{"compound": "TaWMo", "space_group": "Fmm2", "system": "-1.6% biaxial strain in the (001) plane", "method": "PET-OMat-S (machine-learned potential)", "volume [Å³/atom]": 16.4}
{"compound": "Pb3Si4Ge7", "space_group": "Cm", "method": "PBE", "volume [Å³/atom]": 26.3}
{"compound": "MnO", "space_group": "R-3m", "system": "-3% (0001) biaxial strain", "observed": "unstrained MnO (Fm-3m): volume = 10.98 Å³/atom (diffraction)", "method": "PET-OMat-S (machine-learned potential)", "volume [Å³/atom]": 11.1}
{"compound": "W3Ge2Si4", "space_group": "Cm", "system": "at a pressure of 8 GPa", "method": "LDA", "volume [Å³/atom]": 13.2}
{"compound": "HfZrN2", "space_group": "P-6m2", "system": "-0.8% (0001) biaxial strain", "method": "LDA", "volume [Å³/atom]": 11.2}
{"compound": "Ca2AlTaO6", "space_group": "I4/m", "system": "at 16 GPa", "method": "LDA", "volume [Å³/atom]": 10.0}
{"compound": "Ti18Fe5Sn4", "space_group": "Pm", "method": "PBE", "volume [Å³/atom]": 16.8}
{"compound": "K2SnGeCl6", "space_group": "Pm", "system": "-0.75% (100) biaxial strain", "method": "LAK", "volume [Å³/atom]": 29.5}
{"compound": "Ge3S4Se2", "space_group": "P-3m1", "method": "PBE+D3(BJ)", "volume [Å³/atom]": 20.3}
{"compound": "Ge-I", "observed": "volume = 22.64 Å³/atom (298 K, diffraction)", "method": "LAK", "volume [Å³/atom]": 24.3}
{"compound": "Ti3Co3Ge2Si", "space_group": "P-6", "method": "PET-OMat-S (machine-learned potential)", "volume [Å³/atom]": 13.5}
{"compound": "sphalerite-type CdSe", "observed": "CdSe (P63mc): volume = 28.05 Å³/atom (diffraction)", "method": "Stillinger-Weber (force field)", "volume [Å³/atom]": 27.7}
{"compound": "SnSSe", "space_group": "P2/m", "method": "PBE+D3(BJ)", "remark": "doubtful", "volume [Å³/atom]": 24.1}
{"compound": "KMo2AgC2", "space_group": "P-6m2", "system": "+1.5% [0001] uniaxial strain", "method": "PBE", "volume [Å³/atom]": 15.9}
{"compound": "RuSbAs", "space_group": "Pmn21", "system": "-1% biaxial strain in the (010) plane", "method": "PET-OMat-S (machine-learned potential)", "volume [Å³/atom]": 19.2}
{"compound": "HfWNbN3", "space_group": "Imm2", "method": "PBE", "volume [Å³/atom]": 10.9}
{"compound": "Ni3Cu3In2", "space_group": "R-3m", "method": "PBE", "volume [Å³/atom]": 13.7}
{"compound": "TlAlSe2", "space_group": "I4/mcm", "system": "+2.25% biaxial strain in the (100) plane", "method": "LDA", "volume [Å³/atom]": 24.8}
{"compound": "W3MoSi8", "space_group": "Cmmm", "system": "+1% (100) biaxial strain", "method": "PBE", "volume [Å³/atom]": 13.9}
{"compound": "SiO2", "space_group": "I41/amd", "observed": "SiO2 (P3221): volume = 12.57 Å³/atom (diffraction)", "method": "PET-MAD-S 1.6 (machine-learned potential)", "volume [Å³/atom]": 8.5}
{"compound": "Sr2SnPbO6", "space_group": "P4/mmm", "system": "at a pressure of 2 GPa", "method": "SevenNet-l3i5 (machine-learned potential)", "volume [Å³/atom]": 14.6}
{"compound": "Cd4SSe2Te", "space_group": "Pm", "method": "Stillinger-Weber (force field)", "volume [Å³/atom]": 28.4}
{"compound": "B4P3N", "space_group": "P-43m", "method": "r²SCAN", "volume [Å³/atom]": 10.1}
{"compound": "HfZrS2Se2", "space_group": "P-3m1", "method": "PBE+D3(BJ)", "volume [Å³/atom]": 22.9}